First-principles data

* trigonal CuPd in P3m1, #156, in the RhPd lattice: vdW-DF3-opt2 theoretical band gap 0.00 eV [experiment: unstrained CuPd (Pm-3m): band gap = 0 eV (metallic, no gap)]